Within r²SCAN, Al<sub>6</sub>NP<sub>3</sub>As<sub>2</sub> (Pm, #6) is found to have a reciprocal of the direction-averaged inverse hole effective mass of 0.457 m_e.
Within r²SCAN, ErNiGa5 (P4/mmm) is found to have a net magnetization of 0.37 μB per atom.
Within HSE06, CsScMnI6 (P312) (-1.5% biaxial strain in the (0001) plane) is found to have a calculated electronic band gap of 3.21 eV.
LaPtAs (I41md) was studied in r²SCAN, where its elastic stiffness constant C<sub>33</sub> equals 206.9 GPa, its elastic stiffness constant C<sub>44</sub> equals 34.31 GPa, its VRH Poisson's ratio equals 0.338, its aggregate compressional wave velocity V<sub>P</sub> equals 4.123 km/s, its speed of sound (shear waves, polycrystal) equals 2.038 km/s and its θ<sub>D</sub> from elastic constants equals 240.4 K.
BiIn<sub>4</sub>S<sub>3</sub> (I4/mmm, #139) (at p = 1.5 GPa) was studied in HSE06, where its mean atomic volume equals 24.0 Å^3/atom.
Ti3ZnIn2 (P4/mmm) was studied in SG4, where its elastic stiffness constant C<sub>33</sub> equals 154.1 GPa, its elastic stiffness constant C<sub>44</sub> equals 92.41 GPa, its VRH Poisson's ratio equals 0.279, its aggregate compressional wave velocity V<sub>P</sub> equals 5.213 km/s, its speed of sound (shear waves, polycrystal) equals 2.887 km/s and its θ<sub>D</sub> from elastic constants equals 370.3 K.
Within HSE06, Zn<sub>2</sub>PtGe (P6<sub>3</sub>/mmc, #194) (ε<sub>biax</sub> = +3% in the (0001) plane) is found to have an electronic DOS in a window of about ±0.2 eV centered on the Fermi energy of 0.131 states/eV per atom.
SnCd<sub>4</sub>O<sub>5</sub> (R3m, #160) (at p = 8 GPa) was studied in PET-OMat-S (machine-learned potential), where its mean atomic volume equals 15.6 Å^3/atom.
Within r²SCAN, Ag<sub>3</sub>NO<sub>3</sub>Se (R3c, #161) (uniaxial strain ∥ [1-100]: +1%) is found to have an a-axis lattice constant of 8.507 angstrom, a unit-cell edge length c of 11.54 angstrom, a calculated density of 6.455 g cm⁻³, a mean nearest-neighbour (NN) spacing of 1.866 angstrom, a shortest Ag nearest-neighbour distance of 2.149 angstrom and a longest Ag bond length in the first coordination shell of 2.184 angstrom. When unstrained Ag3NO3Se (R3c) is measured, a = 8.462, c = 11.372 Å (crystal structure determination).
Within HSE06, Rh<sub>2</sub>FeHf<sub>3</sub> (P4/mmm, #123) is found to have an electronic DOS in a window of about ±0.2 eV centered on the Fermi energy of 0.366 states/eV per atom, a spin polarisation in the vicinity of the Fermi level of 13.51 % and a max. atomic spin moment m<sub>s</sub> of 2.111 Bohr magnetons.
IrLaSi<sub>2</sub> (Cmcm, #63) was studied in PBEsol, where its incompressibility equals 133 GPa.
Within WC, FeHfGe (P6<sub>3</sub>/mmc, #194) is found to have an electronic DOS in a window of about ±0.2 eV centered on the Fermi energy of 0.852 states/eV per atom, a spin polarisation in the vicinity of the Fermi level of -5.11 % and a max. atomic spin moment m<sub>s</sub> of 0.516 Bohr magnetons.